## tetragonal Co1 Eu1 Ge3 (I4mm), (102) face
r2SCAN results
surface energy σ: 1.2 J/m2

## tetragonal Ni1 Si1 Th1 (I4_1md)
r2SCAN results
magnetization M: 0.0 Bohr magnetons per atom

## cubic Al1 N1 Y3 (Pm-3m)
r2SCAN results
calculated electronic band gap: 0.0 eV

## rhombohedral Cs2 Mn1 O8 Sn3 (R3m)
HSE06 results
average volume per atom: 18 A^3/atom

## trigonal O6 Sn1 Ti2 (P-31m)
r2SCAN results
magnetization M: 0.0 Bohr magnetons per atom

## hexagonal Br3 Rb1 V1 (P6_3/mmc)
HSE06 results
calculated electronic band gap: 4.1 eV

## monoclinic Cu1 Mn1 O6 Te1 (Pc)
r2SCAN+U results
magnetization M: 0.2 Bohr magnetons per atom

## Mg3Se2S (P-3m1)
r2SCAN results
formation energy: -1.5 eV atom⁻¹

## monoclinic Ni4 O9 P2 (P2_1/c)
r2SCAN+U results
calculated electronic band gap: 3.1 eV

## orthorhombic Ca1 Ge1 Mn1 O4 (Pnma)
r2SCAN+U results
density: 4.08 g/cc
energy relative to competing phases: -16 meV atom⁻¹

## CaSnO3 (R-3)
HSE06 results
calculated Eg (direct): 5.08 eV
calculated fundamental gap including spin–orbit effects: 4.80 eV
expt.: band gap 4.4 eV (powder, optical absorption)

## rock-salt cadmium oxide
HSE06 results
formation energy: -1.0 eV atom⁻¹
expt.: formation enthalpy -258.2 kJ/mol (fcc, 298 K)

## orthorhombic Ga2 Ge1 O5 (Cmcm)
the RPA on formation and cohesion (on r2SCAN's orbitals) results
RPA atomization energy per atom: 4.69 eV atom⁻¹
ACFDT-RPA formation energy: -1.99 eV atom⁻¹

## tetragonal Cd1 Te2 Zn1 (P-4m2), (113) face
r2SCAN+rVV10 results
surface energy σ: 0.5 J/m2

## tetragonal Co2 Mn1 Si1 (P4/mmm)
r2SCAN results
bulk modulus B0: 232 GPa

## triclinic In4 O12 Sn3 (P-1)
r2SCAN+rVV10 results
average volume per atom: 12 A^3/atom

## hexagonal osmium monoboride
r2SCAN results
average volume per atom: 10 A^3/atom

## orthorhombic As3 Rb1 Sn3 (Pnma)
r2SCAN results
clamped-ion permittivity ε∞ computed with the r2SCAN functional: 11.33

## triclinic Ag1 F6 Sn1 (P-1)
r2SCAN results
density: 4.86 g/cc
energy relative to competing phases: -33 meV atom⁻¹
crystal binding energy relative to isolated atoms: 3.60 eV atom⁻¹

## trigonal Al2 Ba1 C2 (P-3m1)
r2SCAN results
elastic shear modulus: 91 GPa
Young's modulus: 214 GPa

## tetragonal Pd1 Sn3 Sr1 (I4mm)
PBEsol results
elastic shear modulus: 19 GPa
Young's modulus: 52.2 GPa

## triclinic Cu7 O19 V6 (P-1)
r2SCAN+U+rVV10 results
elastic shear modulus: 33 GPa
Young's modulus: 91 GPa

## Li2B12H12 (Fm-3)
r2SCAN results
average volume per atom: 9 A^3/atom
expt.: Li2B12H12 (Pa-3): volume 8.45 Å³/atom (293 K, diffraction)

## triclinic P3 Ru1 (P-1)
r2SCAN results
bulk modulus B0: 170 GPa

## MgSiAsP (I212121)
r2SCAN results
magnetization M: 0.0 Bohr magnetons per atom

## hexagonal In1 S2 Ta1 (P-6m2)
r2SCAN results
magnetization M: 0.0 Bohr magnetons per atom

## Nb3GaSi (Cmmm), (130) surface
r2SCAN results
surface energy σ: 2.6 J/m2

## orthorhombic Cd1 O4 Pu1 (Cmmm)
r2SCAN results
density: 8.34 g/cc
energy relative to competing phases: -3 meV atom⁻¹
crystal binding energy relative to isolated atoms: 4.83 eV atom⁻¹

## tetragonal As4 Hg1 Mg1 Sn2 (I-4)
r2SCAN+rVV10 results
density: 5.71 g/cc
energy relative to competing phases: 13 meV atom⁻¹
crystal binding energy relative to isolated atoms: 2.93 eV atom⁻¹

## orthorhombic H2 Ti3 (Immm)
r2SCAN results
formation energy: -0.3 eV atom⁻¹

## BaAl(BO3)F2 (P-62c)
diffusion Monte Carlo on cohesion (with LDA's fixed nodes, against r2SCAN) results
diffusion Monte Carlo correction to the cohesive energy: -0.05 eV atom⁻¹

## Ti3Ge (I-4)
PBEsol+DMFT at 600 K with a fixed double counting, paramagnetic results
gap in the paramagnetic DMFT spectral function: 0.0 eV
DFT+DMFT mass enhancement factor: 1.23
Sommerfeld parameter γ per f.u. in dynamical mean-field theory (DMFT): 14.2 mJ/(mol K²)
instantaneous local moment from dynamical mean-field theory: 1.673 Bohr magnetons
DMFT local moment m_loc on long timescales: 0.20 Bohr magnetons